{"compound": "Cs₃BrI₂", "space_group": "P4/mmm, tetragonal", "system": "+1.5% biaxial strain in the (001) plane", "method": "PBEsol", "lattice constant a [Å]": 4.489, "lattice constant c [Å]": 13.20, "density [g/cm³]": 4.573, "mean distance to the nearest neighbour [Å]": 3.841, "shortest distance from Br to its first shell of neighbours [Å]": 3.784, "longest distance from Br to its first shell of neighbours [Å]": 3.784}
{"compound": "AlTaO₄", "space_group": "P4̄m2, tetragonal", "method": "PBEsol", "lattice constant a [Å]": 3.386, "lattice constant c [Å]": 5.108, "density [g/cm³]": 7.710, "mean distance to the nearest neighbour [Å]": 1.910, "shortest distance from Al to another atom [Å]": 1.910, "lab value": "AlTaO4 (alumotantite, Pbcn): density = 7.47 g/cm³"}
{"compound": "TaW", "space_group": "Cmmm, orthorhombic", "system": "-3.6% biaxial strain in the (100) plane", "method": "PBEsol", "lattice constant a [Å]": 3.329, "lattice constant b [Å]": 4.408, "lattice constant c [Å]": 4.346, "density [g/cm³]": 19.00, "mean distance to the nearest neighbour [Å]": 2.737, "shortest distance from Ta to its first shell of neighbours [Å]": 2.737}
{"compound": "Bi₂S₃", "space_group": "R3̄m, rhombohedral", "method": "r2SCAN+D3(BJ)", "lattice constant a [Å]": 4.014, "lattice constant c [Å]": 28.04, "density [g/cm³]": 6.546, "mean distance to the nearest neighbour [Å]": 2.773, "shortest distance from Bi to its first shell of neighbours [Å]": 2.723, "longest distance from Bi to its first shell of neighbours [Å]": 2.973, "lab value": "Bi2S3 (bismuthinite, Pnma): density = 6.78 g/cm³ (natural mineral)"}
{"compound": "BiFeTa2O8", "space_group": "Cm", "method": "PBEsol", "lattice constant a [Å]": 12.70, "lattice constant b [Å]": 3.859, "lattice constant c [Å]": 6.214, "density [g/cm³]": 8.231, "mean distance to the nearest neighbour [Å]": 1.985, "β of the conventional cell [°]": 90.56}
{"compound": "Cu₃In₂AlO₆", "space_group": "C2/m, monoclinic", "system": "+3% biaxial strain in the (010) plane", "method": "PBEsol", "lattice constant a [Å]": 15.33, "lattice constant b [Å]": 3.050, "lattice constant c [Å]": 6.953, "density [g/cm³]": 5.869, "mean distance to the nearest neighbour [Å]": 1.946, "shortest distance from In to its first shell of neighbours [Å]": 2.171}
{"compound": "La₄NiCu₂Bi₈", "space_group": "I4̄2m, tetragonal", "method": "PBE", "lattice constant a [Å]": 6.563, "lattice constant c [Å]": 19.81}
{"compound": "SnCd₂Se₂Te", "space_group": "P3m1, trigonal", "system": "at 6 GPa", "method": "PBEsol", "lattice constant a [Å]": 4.046, "lattice constant c [Å]": 9.786, "density [g/cm³]": 7.529, "mean distance to the nearest neighbour [Å]": 2.811, "shortest distance from Se to its first shell of neighbours [Å]": 2.765, "longest distance from Se to its first shell of neighbours [Å]": 2.872}
{"compound": "Ru₃Co", "space_group": "Imm2, orthorhombic", "method": "PBEsol", "lattice constant a [Å]": 2.662, "lattice constant b [Å]": 8.318, "lattice constant c [Å]": 4.545, "density [g/cm³]": 11.95, "mean distance to the nearest neighbour [Å]": 2.561}
{"compound": "GdVO3", "space_group": "P21/c", "method": "PBE+U", "lattice constant a [Å]": 7.757, "lattice constant b [Å]": 5.415, "lattice constant c [Å]": 5.696, "β of the conventional cell [°]": 90.10}
{"compound": "ZrMoCN", "space_group": "P3m1", "method": "r2SCAN", "lattice constant a [Å]": 3.099, "lattice constant c [Å]": 5.630, "density [g/cm³]": 7.559, "mean distance to the nearest neighbour [Å]": 2.230}
{"compound": "RuPd3Si8", "space_group": "C2/m", "system": "at 4.5 GPa", "method": "PBEsol", "lattice constant a [Å]": 13.32, "lattice constant b [Å]": 4.020, "lattice constant c [Å]": 6.884, "density [g/cm³]": 5.919, "mean distance to the nearest neighbour [Å]": 2.419, "mean distance from the Pd site to its 8 nearest neighbours [Å]": 2.462}
{"compound": "GeSi3", "space_group": "P-4m2", "method": "PBEsol", "lattice constant a [Å]": 3.880, "lattice constant c [Å]": 5.485, "density [g/cm³]": 3.155, "mean distance to the nearest neighbour [Å]": 2.368}
{"compound": "trigonal Se", "system": "+0.5% biaxial strain in the (0001) plane", "method": "PBE+D3(BJ)", "lattice constant a [Å]": 4.082, "lattice constant c [Å]": 5.119, "density [g/cm³]": 5.324, "mean distance to the nearest neighbour [Å]": 2.442, "shortest distance from Se to its first shell of neighbours [Å]": 2.442, "longest distance from Se to its first shell of neighbours [Å]": 2.442, "lab value": "unstrained Se (trigonal (A8), P3121): a = 4.364, c = 4.959 Å; unstrained Se (α, blue, hexagonal, P3121): density = 4.79 g/cm³ (293 K)"}
{"compound": "HfCr₁₂Al₃", "space_group": "P4/mmm, tetragonal", "method": "PBE", "lattice constant a [Å]": 4.219, "lattice constant c [Å]": 12.10}
{"compound": "hexagonal BN", "system": "-2% uniaxial strain along [1-100]", "method": "rev-vdW-DF2", "lattice constant a [Å]": 2.475, "lattice constant c [Å]": 6.540, "density [g/cm³]": 2.346, "mean distance to the nearest neighbour [Å]": 1.428, "shortest distance from B to its first shell of neighbours [Å]": 1.428, "longest distance from B to its first shell of neighbours [Å]": 1.443, "lab value": "unstrained BN (P63/mmc): a = 2.504, c = 6.66 Å; unstrained BN (hexagonal, P63/mmc): density = 2.28 g/cm³ (theoretical (X-ray) density)"}
{"compound": "Fe₇Ge₄", "space_group": "P6̄m2, hexagonal", "system": "-0.5% biaxial strain in the (11-20) plane", "method": "PBE", "lattice constant a [Å]": 4.053, "lattice constant c [Å]": 9.895, "density [g/cm³]": 8.003, "mean distance to the nearest neighbour [Å]": 2.383, "shortest distance from Ge to its first shell of neighbours [Å]": 2.338, "longest distance from Ge to its first shell of neighbours [Å]": 2.686}
{"compound": "TaWTe₄", "space_group": "P6̄m2, hexagonal", "system": "-1% biaxial strain in the (0001) plane", "method": "rev-vdW-DF2", "lattice constant a [Å]": 3.568, "lattice constant c [Å]": 14.04, "density [g/cm³]": 9.387, "mean distance to the nearest neighbour [Å]": 2.764, "shortest distance from W to its first shell of neighbours [Å]": 2.743, "longest distance from W to its first shell of neighbours [Å]": 2.743}
{"compound": "Co₃PdB₂", "space_group": "Fmm2, orthorhombic", "system": "spins ferromagnetic", "method": "PBEsol", "lattice constant a [Å]": 4.329, "lattice constant b [Å]": 7.199, "lattice constant c [Å]": 7.123, "density [g/cm³]": 9.121, "mean distance to the nearest neighbour [Å]": 2.147}
{"compound": "Ru₅Rh", "space_group": "P3̄m1, trigonal", "method": "PBE", "lattice constant a [Å]": 2.723, "lattice constant c [Å]": 25.80, "density [g/cm³]": 12.19, "mean distance to the nearest neighbour [Å]": 2.648, "shortest distance from Rh to its first shell of neighbours [Å]": 2.698, "longest distance from Rh to its first shell of neighbours [Å]": 2.723}
{"compound": "BaNi₂Si₂O₈", "space_group": "P3̄m1, trigonal", "method": "PBE+U", "lattice constant a [Å]": 5.484, "lattice constant c [Å]": 7.942}
{"compound": "B2 MgAu", "method": "PBE", "lattice constant a [Å]": 3.303, "density [g/cm³]": 10.20, "mean distance to the nearest neighbour [Å]": 2.860, "lab value": "a = 3.266 Å (CsCl type (B2))"}
{"compound": "PdPtSi₂", "space_group": "P2₁/m, monoclinic", "system": "-1.5% uniaxial strain along [010]", "method": "PBEsol", "lattice constant a [Å]": 5.575, "lattice constant b [Å]": 3.501, "lattice constant c [Å]": 6.017, "density [g/cm³]": 10.11, "mean distance to the nearest neighbour [Å]": 2.428, "shortest distance from Pt to its first shell of neighbours [Å]": 2.434}
{"compound": "ZrWMo2N4", "space_group": "P2/m", "method": "r2SCAN", "lattice constant a [Å]": 4.999, "lattice constant b [Å]": 2.925, "lattice constant c [Å]": 5.775, "density [g/cm³]": 10.29, "mean distance to the nearest neighbour [Å]": 2.183, "β of the conventional cell [°]": 90.14}